DFT results

At the GFN1-xTB (tight binding) level, Ge7Si [P-4m2] shows an average volume per atom of 24.0 Å3/atom. At the DD-r²SCANH level, C14H16N2O6 [P-1] (4 GPa) shows a theoretical band gap of 2.97 eV. At the SCAN level, Zn4Ca2SrBaSi4 [C2/m] (remark: doubtful: it includes the strain energy of another functional's geometry) shows an enthalpy of formation of -0.47 eV atom⁻¹. According to RPA@r²SCAN, MgSc2SnO6 [R3] (remark: doubtful: it includes the strain energy of another functional's geometry) has an enthalpy of formation of -3.09 eV atom⁻¹. At the HSE06 level, Ag2Mn3Ir [Pm] shows a DOS within ~0.2 eV of E_F of 0.389 states/eV per atom, a spin polarization around the Fermi energy of -15.31 % and a maximum spin magnetic moment on a single atom of 4.524 μB. At the PBEsol level, NbFe3Te4 [P-43m] (remark: doubtful) shows a DOS within ~0.2 eV of E_F of 1.061 states/eV per atom. According to r²SCAN+rVV10, C8H4N2S2 [P2_1/c] (6 GPa) has a CBM effective mass of 3.36 m₀. According to LDA, C40 niobium disilicide [P6_222] has an average volume per atom of 14.3 Å3/atom. As measured, it has a volume of 14.60 Å³/atom (diffraction). At the PBEsol level, Ni5PtFe4 [C2/m] shows an average volume per atom of 11.3 Å3/atom. According to rev-vdW-DF2, PtTiS2Se2 [P-3m1] (same cell size and shape as TiSnS2Se2) has a compression modulus of 17 GPa. According to HSE06+D3(BJ), Al2NP [R3m] ((10-10)-plane biaxial strain: -0.8%) has a theoretical band gap of 0.31 eV. According to SevenNet-l3i5 (machine-learned potential), Zn4Rh8CdMgSi2 [I4/mmm] has an enthalpy of formation of -0.55 eV atom⁻¹.